[PBEsol+SOC] rutile VO2, +2.25% shear strain between [110] and [001]: density of states N(E) averaged over approximately E_F ± 0.2 eV = 0.513 states/eV per atom, largest local spin magnetic moment μ_spin = 1.038 μB, magnitude of the largest atomic orbital magnetic moment = 0.025 μB
[DFT (r2SCAN)] Pt2Ta3 (space group I4/mmm, no. 139): density of states N(E) averaged over approximately E_F ± 0.2 eV = 0.680 states/eV per atom
[BEEF-vdW] Co2Ir (space group Fd-3m, no. 227): density of states N(E) averaged over approximately E_F ± 0.2 eV = 1.251 states/eV per atom, spin polarization near E_F = -77.94 %, isotropic shear modulus μ (Hill approximation) = 89.19 GPa, aggregate Young's modulus Y (VRH) = 237.1 GPa, elastic stiffness constant C11 = 342.4 GPa, elastic stiffness constant C12 = 175.9 GPa
[DFT (r2SCAN)] NpRh2Ge2 (space group I4/mmm), +1% biaxial strain in the (110) plane: density of states N(E) averaged over approximately E_F ± 0.2 eV = 0.551 states/eV per atom, spin polarization near E_F = 22.62 %, largest local spin magnetic moment μ_spin = 3.917 μB
[hybrid DFT (HSE06)] NiZr2GeSi (space group C2/m, no. 12): density of states N(E) averaged over approximately E_F ± 0.2 eV = 0.415 states/eV per atom
[GAM] Cd2PbSiBi4 (space group I-42m, no. 121): density of states N(E) averaged over approximately E_F ± 0.2 eV = 0.354 states/eV per atom
[DFT-LDA] ZnRu3Hf4 (space group P4/mmm, no. 123), at 8 GPa: density of states N(E) averaged over approximately E_F ± 0.2 eV = 0.274 states/eV per atom
[MS2] D03 Fe3Ge: density of states N(E) averaged over approximately E_F ± 0.2 eV = 0.859 states/eV per atom, mean Fermi speed = 3.178 10⁵ m/s, spin polarization near E_F = -29.89 %, largest local spin magnetic moment μ_spin = 2.412 μB; vs observed: Fe3Ge (Pm-3m): ordered moment 2.2 μB (for Fe, magnetization and Mossbauer spectroscopy)